Ni5Pd (P-3m1, trigonal) by MACE-MPA-0 (machine-learned potential) → Hill-averaged shear modulus GH 72.84 GPa, isotropic Young's modulus in the Voigt–Reuss–Hill (VRH) scheme 194.0 GPa, elastic tensor component C11 312.7 GPa, elastic tensor component C12 164.4 GPa, elastic tensor component C13 114.6 GPa, elastic tensor component C33 317.6 GPa
Pb3Ge5 (Cm, monoclinic), in the unit cell of Sn3Ge5 by RPBE → total DOS at the Fermi energy 0.165 states/eV per atom
PtPdNi2Si4 (Pm, monoclinic) by RPBE → volume 14.1 Å^3/atom
Cd6S3SeTe2 (P3m1) by Stillinger-Weber (force field) (remark: without LO-TO splitting) → maximum zone-center phonon frequency (no LO-TO splitting) 358 cm^-1
In2AlN2As (P3m1, trigonal) by LDA → density of states within about 0.2 eV of the Fermi energy 0.222 states/eV per atom
Nb2RuIrO8 (Cmmm, orthorhombic), uniaxial strain ε = -1.5% along [010] by PBE → lattice parameter along the a axis 6.577 Å, b-axis length 6.573 Å, c-axis length 6.304 Å, crystallographic density Dx 7.398 g cm⁻³, average distance from each atom to its closest neighbor 2.010 Å, minimum distance from O to its nearest neighbors 2.005 Å
Ru2CoAg (Pmmm, orthorhombic) by PBE → density of states within about 0.2 eV of the Fermi energy 1.418 states/eV per atom, spin polarization near the Fermi level -11.42 %, largest single-site spin moment (m_max) 0.886 Bohr magnetons, ħω_p (directional average) 5.196 eV, orientationally averaged ρλ figure of merit 6.950 10⁻¹⁶ Ω m²
TaNb3C4 (Pmm2, orthorhombic) by PBE (remark: without LO-TO splitting) → maximum zone-center phonon frequency (no LO-TO splitting) 681 cm^-1
LaYAl2O6 (I-42m, tetragonal) by PBE → hole conductivity effective mass (directional harmonic mean) 1.065 m₀
T2-Ta5B2Si (I4/mcm, tetragonal) by PET-OMat-S (machine-learned potential) → volume 14.1 Å^3/atom
As2P5I3 (Cm, monoclinic), P = 8 GPa by PBE+D3(BJ) → density of states within about 0.2 eV of the Fermi energy 0.334 states/eV per atom
Co2NiSi6 (Immm) by PBEsol → density of states within about 0.2 eV of the Fermi energy 0.215 states/eV per atom
Pb2BiPO6 (P4/mmm) by LDA → total DOS at the Fermi energy 0.160 states/eV per atom
RbCdSb (P4/nmm, tetragonal), (001)-plane biaxial strain: +2.4% by PET-OMAD-S+D3(BJ) (machine-learned potential) → volume 31.5 Å^3/atom
HfVZr2S8 (C2/m, monoclinic) by PBE → theoretical energy band gap 0.00 eV
RuCo3 (P-6m2, hexagonal) by MACE-MPA-0 (machine-learned potential) → volume 11.8 Å^3/atom
MnTe (Fm-3m, cubic) by SCAN (remark: not the ground state) → volume 24.6 Å^3/atom [lab value: MnTe (P63/mmc): volume 25.20 Å³/atom (diffraction)]
Mo6Cu7 (R-3m, rhombohedral), (0001)-plane biaxial strain: +3% by PBEsol → density of states within about 0.4 eV of the Fermi energy 0.832 states/eV per atom, E_strained − E_unstrained 27.26 meV atom⁻¹, average in-plane stress (tensile positive) 10.83 GPa
ZnCdTe2 (P3m1, trigonal), uniaxial strain ε = -2.25% along [11-20] by PET-OMat-S (machine-learned potential) → E_strained − E_unstrained 2.293 meV atom⁻¹, σ (uniaxial, tension positive) -1.003 GPa
rocksalt MgS (Fm-3m, cubic) by MACE-MPA-0 (machine-learned potential) → volume 17.7 Å^3/atom [lab value: volume 17.61 Å³/atom (diffraction)]
Pt4SiGe3 (Pm) by PBE → volume 16.6 Å^3/atom
Sn2Ge5Si5 (P3m1, trigonal) by PBEsol (remark: doubtful: it includes the strain energy of another functional's geometry) → enthalpy of formation 0.09 eV/atom
HfTiGe2O8 (Pm, monoclinic) by PBEsol (remark: doubtful) → hole conductivity effective mass (directional harmonic mean) 3.247 m₀
HfTiO4 (Cmmm, orthorhombic) by SevenNet-l3i5 (machine-learned potential) → volume 11.7 Å^3/atom